LDA gives HfTi3Si4 (space group Pmmm) a density of states within about 0.2 eV of the Fermi level of 0.533 states/eV per atom.
r²SCAN predicts that cubic GaScLa2O6 (space group Fm-3m) has a mean electron effective mass of 0.64 m_e.
r²SCAN gives trigonal In2YN3 (space group P-3m1) (fixed YSc2N3 cell) a calculated smallest direct gap of 1.741 eV.
SevenNet-l3i5 (machine-learned potential) gives hexagonal SnCu2Au (space group P-6m2) a volume of 18.2 Å³/atom.
revTPSS gives rhombohedral TiPbLa2O6 (space group R-3) a calculated band gap of 2.18 eV.
r²SCAN predicts that hexagonal Lu8Te (space group P-62m) has a volume of 28.4 Å³/atom. As measured, Lu8Te (P-62m) has a volume of 28.74 Å³/atom (diffraction).
PBE predicts that Cs2Mg2SbBi (space group P4mm) has a hole mass (harmonic mean over directions) of 0.456 m_e, a shear modulus (Hill average) of 10.56 GPa, a Young's modulus (Hill average) of 25.58 GPa, an elastic constant C11 of 40.50 GPa and an elastic constant C12 of 5.67 GPa.
rev-vdW-DF2 gives hexagonal MoSeTe (space group P-6m2) a volume of 22.8 Å³/atom.
rVV10 predicts that trigonal Mn2AsBr (space group P3m1) (fixed Mn2PBr cell) has a density of states at the Fermi level of 0.488 states/eV per atom and a mean Fermi velocity of 1.530 10⁵ m/s.
PBE gives monoclinic Nb2AsP (space group Pc) (biaxially strained by -2.25% in the (001) plane) an energy relative to the unstrained cell of 18.35 meV/atom and a mean in-plane stress, positive in tension of -7.715 GPa.
PET-MAD-S 1.6 (machine-learned potential) gives B6N5As (space group Cm) (at 8 GPa) a volume of 6.9 Å³/atom.
r²SCAN predicts that orthorhombic Cu3LaBa2O7 (biaxially strained by -2% in the (001) plane) has a density of states within about 0.4 eV of the Fermi level of 0.294 states/eV per atom and a mean in-plane stress, positive in tension of -6.095 GPa.